Computed values

| compound | space group | case | theory | remark | result | experimental value |
|---|---|---|---|---|---|---|
| orthorhombic PtNO2F6 | Cmmm | P = 1.5 GPa | LDA | - | net magnetic moment 0.10 μB/atom | - |
| Rh2ZnIn | P4/mmm | - | PBEsol | - | calculated band gap 0.00 eV | - |
| Ti3Ge | Pm-3n | on the lattice of Ti3Sn | PBEsol | - | calculated band gap 0.00 eV | - |
| monoclinic strontium metaphosphate (SrP2O6) | C2/m | - | RPA@r2SCAN | - | formation energy -2.30 eV/atom | SrP2O6 (phase not stated): formation enthalpy -587.5 kcal/mol (derived from vapour pressure data, Knudsen effusion) |
| tetragonal Nb2ScSi2 | P4/mbm | - | LDA | - | volume 15.9 Å³/atom | - |
| cubic Mo2WNb | F-43m | - | HSE06 | without LO-TO splitting | highest zone-center phonon frequency 258 cm-1 | - |
| monoclinic Pt2Cs4S2TeSe | Cm | P = 4 GPa | HSE06 | - | calculated band gap 2.07 eV | - |
| half-Heusler NiLuSb | F-43m | P = 8 GPa | vdW-DF | - | calculated smallest direct gap 1.336 eV | - |
| Sn2SiC | P3m1 | +1% uniaxial strain along [0001] | rSCAN | - | density of states within about 0.2 eV of the Fermi level 0.156 states/eV per atom; mean Fermi velocity 3.495 10⁵ m/s | - |
| trigonal indium(I) selenide (In2Se) | P-3m1 | biaxially strained by -1.5% in the (11-20) plane, cell otherwise fixed | MACE-MPA-0 (machine-learned potential) | - | energy relative to the unstrained cell 2.498 meV/atom; mean in-plane stress, positive in tension -0.971 GPa | - |
| triclinic bismuth sulfobromide (BiSBr) | P-1 | - | rVV10 | - | volume 28.7 Å³/atom | BiSBr (Pnma): volume 26.00 Å³/atom (diffraction) |
| triclinic Rb2As2Cl3F5 | P1 | - | PET-MAD-S 1.6 (machine-learned potential) | - | elastic Debye temperature 118.9 K | - |
| tetragonal ordered Mg0.5Cd0.5O | I-42d | - | PET-OMAD-S (machine-learned potential) | without LO-TO splitting | highest zone-center phonon frequency 538 cm-1 | - |
| monoclinic AgPdO2 | C2/m | - | r2SCAN | - | volume 13.6 Å³/atom | - |
| tetragonal IrCa2H5 | I4mm | in the Sr2IrH5 lattice | HSE06 | without LO-TO splitting | highest zone-center phonon frequency 1995 cm-1 | - |
| W | Pm-3n | +1.5% biaxial strain in the (001) plane | spline MEAM (force field) | without LO-TO splitting | highest zone-center phonon frequency 246 cm-1 | - |
| monoclinic FeRe3B4 | Pm | - | PBEsol | - | bulk modulus 356 GPa | - |
| hexagonal Al2Ag4TiHf | P-6m2 | - | PBEsol | - | density of states within about 0.2 eV of the Fermi level 0.484 states/eV per atom; shear modulus (Hill average) 51.94 GPa; Young's modulus (Hill average) 137.1 GPa; elastic constant C11 197.5 GPa; elastic constant C12 106.0 GPa; elastic constant C13 76.51 GPa | - |
| ZrSn2CuN | P4/mmm | - | mBEEF | - | volume 18.5 Å³/atom | - |
| tetragonal In4RbI5 | I4/m | biaxially strained by +1.5% in the (001) plane | HSE06 | - | lattice constant a 11.43 Å; lattice constant c 7.100 Å; density 4.223 g/cm³; mean distance to the nearest neighbour 3.502 Å; shortest distance from Rb to its first shell of neighbours 3.550 Å; longest distance from Rb to its first shell of neighbours 3.734 Å | - |
| orthorhombic SnTaV2 | Cmcm | biaxially strained by -0.75% in the (001) plane | r2SCAN | - | volume 16.1 Å³/atom | - |
| monoclinic Ga2CdBa2O6 | C2/m | - | HSE06 | doubtful | hole mass (harmonic mean over directions) 1.261 m_e | - |
| monoclinic ordered Ti0.5Zr0.5Si | C2/m | - | r2SCAN | - | formation energy -0.49 eV/atom | - |
| rhombohedral YRb3Cl6 | R-3 | - | HLE16 | doubtful | hole mass (harmonic mean over directions) 8.994 m_e | - |